Calculated properties

## Cd3ZnSe4 (Amm2, no. 38), neutral missing Se atom (VSe) (next to 2 Cd and 2 Zn), 32-atom cell, from the pure elements
r2SCAN+D4 results
ΔE_f: 3.31 eV

## Sr2ZrO4 (010) (Pbam, no. 55), 5.1 Å film
HSE06 results
average nearest-neighbor distance ⟨d_NN⟩: 2.152 angstrom
distance between the top and bottom atomic planes of the slab: 3.577 angstrom
shortest interatomic distance: 2.056 angstrom

## TiNb2Mo5 (I4/mmm, no. 139)
PET-OMAD-S (machine-learned potential) results
incompressibility: 208 GPa

## 1T-TaS2 (P-3m1), Sn substituting for Ta, 1 in 18
r2SCAN+D3(BJ) results
remark: doubtful: the cells may differ in a second way, such as a distortion that only some of them made, so their differences needn't come from the stated change
density of states within about 0.4 eV of the Fermi energy: 0.420 states/eV per atom

## SrSnO3 (Imma)
HSE06 results
calculated width of the largest electronic gap close to E_F: 3.549 eV
calculated energy gap between occupied and unoccupied states: 3.549 eV
observed: SrSnO3 (orthorhombic perovskite, Pnma): band gap 4.27 eV (indirect)

## Fr2NiO2 (I4/mmm, no. 139), Cl atom occupying an O lattice site (ClO), 1 in 10
r2SCAN+rVV10 results
total spin moment per cell: 9 Bohr magnetons
largest atomic spin magnetic moment: 1.302 Bohr magnetons

## BaLaAgS3 (P21/m, no. 11)
HISS+SOC results
calculated band gap: 2.69 eV

## MgZn5S5Se (R3m, no. 160), P atom occupying a S lattice site (PS) (site 4 of 5), 1 in 20
r²SCAN results
lattice parameter a: 3.867 angstrom
c-axis lattice parameter: 57.41 angstrom
average of the 4 shortest interatomic distances from the doping site: 2.423 angstrom
relative change in mean atomic volume: 0.310 %

## Cd3HgSe2Te2 (Amm2, no. 38), In atom occupying a Cd lattice site (InCd) (site 1 of 2), 8.33% In
GAM results
calculated energy gap between occupied and unoccupied states: 0.000 eV

## Mg2CdTe3 (Cc), (010) surface, 20.5 Å film
HSE06 results
IP: 6.21 eV

## V3W3Mo2 (Immm), (010) surface, 6.5 Å film
PBEsol results
WF: 4.87 eV

## La6CN2O3 (C2/m, no. 12)
HSE06 results
density of states within about 0.4 eV of the Fermi energy: 0.205 states/eV per atom

## RbScTl2Cl6 (R3, no. 146)
PBEsol results
single-crystal elastic constant C13: 13.60 GPa
single-crystal elastic constant C33: 14.59 GPa
single-crystal elastic constant C44: 7.00 GPa
polycrystalline Poisson's ratio ν (Hill average): 0.381

## Cu4MoW3O14 (P1, no. 1)
PBEsol results
remark: doubtful
static dielectric constant: 17.7

## yttrium orthovanadate (YVO4) (I41/amd, no. 141), Sn atom occupying a vanadium lattice site (Sn_{V}), 1 in 6
PBEsol results
substitution energy E_sub: 6.83 eV

## Ni2SeTe2 (001) (P-1, no. 2), 14.9 Å film
HSEsol results
density of states within about 0.2 eV of the Fermi energy: 0.471 states/eV per atom

## CaRhBi2 (100) (P4/nmm, no. 129), 9.0 Å film
HSE06 results
remark: doubtful: it includes the strain energy of another functional's geometry
surface formation energy: 0.46 J/m²

## CaBe2Ge2-type CeNi2As2 (100), 8.3 Å film
optPBE-vdW results
remark: doubtful: it includes the strain energy of another functional's geometry
surface formation energy: 1.01 J/m²

## chalcopyrite silver aluminium selenide (I-42d, no. 122), C atom occupying a Se lattice site (CSe), 1 in 16
PBEsol results
calculated width of the largest electronic gap close to E_F: 0.930 eV
calculated energy gap between occupied and unoccupied states: 0.134 eV
observed: undoped AgAlSe2 (I-42d): band gap 2.55 eV

## NiGaF6 (R-3), (10-10) surface, 4.2 Å film
r²SCAN results
IP: 9.80 eV

## thulium vanadate (TmVO4) (I41/a, no. 88)
N12 results
remark: doubtful: it includes the strain energy of another functional's geometry
E_form: -2.65 eV per atom

## L10 VPt (110), 5.7 Å film
r2SCAN+SOC results
WF: 4.77 eV

## Au3Cu (Pm-3m, no. 221), Sb atom occupying an Au lattice site (SbAu), 1 in 24
PBEsol results
substitution energy E_sub: 0.49 eV

## VGaO3 (010) (Cmcm, no. 63), 18.1 Å film
optB88-vdW results
remark: not the ground state
net magnetic moment μ: 0.40 μB per atom